Simulation summary

| Crystal | Symmetry | System | measured | Functional | Remark | Result |
|---|---|---|---|---|---|---|
| Sn3PtSe8 | C2/m, No. 12 | biaxially strained by +1% in the (001) plane | - | DFT-r2SCAN | - | electron effective mass 0.40 m_e |
| VCl3 | R-3 | +1.5% biaxial strain in the (0001) plane, other dimensions held | - | DFT-r2SCAN | not the ground state | largest spin moment on one atom 1.766 μB |
| HfZrS2Se2 | P1 | P1 order with 67% unlike pairs | - | DFT-PBE | doubtful: it includes the strain energy of another functional's geometry | energy relative to the C2 order with 67% unlike pairs 0.192 meV/atom |
| Ca2TlTaO6 | P4/mmm, No. 123 | - | - | r²SCAN+D3(BJ) | - | volume 14 Å³/atom |
| WPtSi | Pnma, No. 62 | - | - | DFT-PBEsol | - | formation energy -0.3 eV/atom |
| Ba2ZrSnO6 | Fm-3m, No. 225 | external pressure of 4 GPa | BaZr0.5Sn0.5O3 (alloy, Pm-3m) at ambient pressure: band gap = 4.2 eV (UV-vis diffuse reflectance at room temperature) | HSE06@PBE | - | calculated band gap 6.4 eV |
| Nb3Mo4 | C2/m, No. 12 | - | - | DFT-r2SCAN | - | calculated band gap 0.0 eV |
| TlI | - | atomically thin sheet, isotropic in-plane strain of +0.5% | - | DFT-r2SCAN | - | electron affinity 2.3 eV |
| Pb3Ge7 | R3m | - | - | PET-OMAD-S (machine-learned potential) | - | bulk modulus 47 GPa |
| PtPdTe2Se2 | Pm | - | - | DFT-PBEsol | - | shortest distance from Pd to its first shell of neighbours 2.568 Å; longest distance from Pd to its first shell of neighbours 2.673 Å |
| SiO2 | I41/amd, No. 141 | external pressure of 9 GPa | SiO2 (P3221) at ambient pressure: volume = 12.55 Å³/atom (diffraction) | non-SCC DFTB (tight binding) | - | volume 8 Å³/atom |
| Pb2BiNbO6 | P4/mmm | on the lattice of Ba2BiNbO6 | - | DFT-PBEsol | - | mean distance to the nearest neighbour 2.249 Å; mean distance from the Pb site to its 12 nearest neighbours 3.027 Å |
| AuGaSe2 | P3m1, No. 156 | - | - | PET-MAD-S 1.6 (machine-learned potential) | - | volume 26 Å³/atom |
| MgCdZn2S4 | Pm, No. 6 | - | - | DFT-PBE | - | formation energy -0.9 eV/atom |
| Ba3In2O6 | I4/mmm, No. 139 | - | band gap = 2.8 eV (tetragonal, powder) | DFT-r2SCAN | - | calculated band gap 1.4 eV |
| BaCd2Sb2 | P-3m1, No. 164 | - | - | PET-OMat-S (machine-learned potential) | - | formation energy -0.5 eV/atom |
| Ir5Co3Al8 | Pmmm, No. 47 | - | - | DFT-PBEsol | - | formation energy -0.8 eV/atom |
| Zn4SSe2Te | P3m1 | +0.8% biaxial strain in the (0001) plane | - | GLLB-SC | - | electron effective mass 0.14 m_e |
| TiO2-II | Pbcn | - | TiO2 (anatase, I41/amd): smallest direct gap = 3.98 eV (experiment quoted from earlier work) | r²SCANh | - | calculated smallest direct gap 3.869 eV |
| MgLa2Ni9 | R3m, No. 160 | - | - | DFT-PBE | - | magnetic moment 0.1 μB/atom |
| SbVC2 | P63mc, No. 186 | - | - | DFT-HSE06 | - | calculated band gap 0.4 eV |
| 2H-SiC | - | - | volume = 10.34 Å³/atom (diffraction) | DFT (LDA) | - | volume 10 Å³/atom |
| NbP | I41md, No. 109 | - | bulk modulus = 207 GPa (synchrotron XRD in a diamond anvil cell) | DFT-PBE | - | bulk modulus 188 GPa |
| Ga4SeS3 | - | sheet, -0.8% uniaxial strain in its plane, at right angles to a shortest lattice vector | - | DFT-r2SCAN | - | electron effective mass 0.26 m_e |
| PbHfO3 | Pm-3m | on the lattice of PbTiO3 | - | RPBE | - | electron effective mass 0.26 m_e |
| GeSb2Te4 | - | atomically thin sheet | - | rev-vdW-DF2 | - | mean distance to the nearest neighbour 2.982 Å; height between the outermost atoms 11.11 Å; lattice constant a 4.244 Å; mean distance from the Te site to its first shell of neighbours 3.040 Å |
| NiRhCuAl | F-43m | - | - | MACE-MPA-0 (machine-learned potential) | - | formation energy -0.4 eV/atom |
| ZrGeO4 | Cmmm, No. 65 | - | - | DFT (LDA) | - | electron effective mass 0.38 m_e |
| GeSiN2O | P21 | +3% biaxial strain in the (100) plane, other dimensions held | - | DFT-PBE | - | hole mass (harmonic mean over directions) 3.889 m_e; energy relative to the unstrained cell 19.23 meV/atom; mean in-plane stress, positive in tension 7.890 GPa |
| W3Mo | R-3m, No. 166 | - | - | SCAN | - | calculated band gap 0.0 eV |
| willemite-II Si3N4 | I-43d, No. 220 | - | Si3N4 (P63/m): volume = 10.39 Å³/atom (150 K, diffraction) | MACE-MPA-0+D3(BJ) (machine-learned potential) | - | volume 10 Å³/atom |
| SrBaNb2O6 | Fm-3m, No. 225 | - | - | DFT-PBE | - | formation energy -2.9 eV/atom |